Formula & Space group & System & experiment & Theory & Remark & Result \\
\hline
Pd2Si & P-62m & - & volume 13.94 Å³/atom (diffraction) & optB86b-vdW & - & volume 14 Å³/atom \\
type-a KCuF$_3$ & - & - & a = 5.855, c = 7.846 Å (tetragonal perovskite, 295 K) & vdW-DF2 & - & lattice constant a 5.993 Å; lattice constant c 8.047 Å \\
rock-salt RbF & Fm$\bar{3}$m & on the r2SCAN structure & band gap 10.4 eV & PBE0 & - & calculated least direct gap 8.55 eV \\
Ag8GeS6 & Pna21 & - & formation enthalpy -287.9 kJ/mol (powder, 298 K, EMF with Ag4RbI5 solid electrolyte) & DFT (LDA) & it relaxed far from the starting structure & formation energy -0.1 eV/atom \\
Ni3V2O8 & Cmce & - & a = 5.927, b = 11.377, c = 8.233 Å (orthorhombic Kagome-staircase, 300 K, Cmca setting, powder XRD, on the paper's own axes) & DFT-r2SCAN & - & lattice constant a 5.880 Å; lattice constant c 8.203 Å \\
anti-CdI2-type Ta$_2$C & - & - & formation enthalpy -51 kcal/mol (298 K) & BEEF-vdW, with its ensemble's spread & - & formation energy -0.6 eV/atom \\
Cr5B3 & I4/mcm & - & - & revPBE+D3 & - & magnetic moment 0.0 μB/atom \\
pseudo-hollandite TlCr$_5$Se$_8$ & - & - & - & DFT-r2SCAN & - & formation energy -0.8 eV/atom \\
hcp Tl & - & - & volume 28.57 Å³/atom (297 K, diffraction) & B3LYP & - & volume 33 Å³/atom \\
CdI2-type CoBr$_2$ & - & - & - & PBEsol+U & of the electrons alone, at long wavelengths, on the crystal relaxed again in that & refractive index 2.10; birefringence 0.337 \\
Ti$_2$InC & P6$_3$/mmc & - & - & AM05 & the same as without the splitting, since it is a metal in AM05 & highest phonon at Γ with LO-TO splitting 653 cm⁻¹ \\
chalcopyrite MgSiP$_2$ & - & - & a = 5.718 Å (chalcopyrite, 298 K) & SCAN & - & lattice constant a 5.701 Å; lattice constant c 10.188 Å \\
jeppeite (K2Ti6O13) & C2/m & - & band gap 3.5 eV (powder) & revPBE+D3 & - & calculated least direct gap 3.00 eV \\
hexagonal perovskite Ba$_5$Nb$_4$O$_{15}$ & - & - & static permittivity 40 (ceramic, at microwave frequencies) & r2SCAN0 & - & static dielectric constant 65 \\
monoclinic GeP & - & - & band gap 0.9 eV & vdW-DF3-opt2 & - & calculated band gap 0.4 eV \\
BaV2O6·H2O & P212121 & on the r2SCAN structure & - & r2SCAN0 & - & calculated band gap 5.8 eV \\